Simulation summary

At the HSE06 level, 2H-MoTe2 [P63/mmc] (+2% uniaxial strain along [11-20]) shows a computed bandgap energy of 1.16 eV. Measurements on unstrained MoTe2 (2H, P63/mmc) find a band gap of 0.88 eV (300 K, infrared measurement at ambient conditions).

At the PBEsol level, Ga3Cu2La [P6/mmm] (+0.8% (10-10) biaxial strain) shows a computed bandgap energy of 0.00 eV.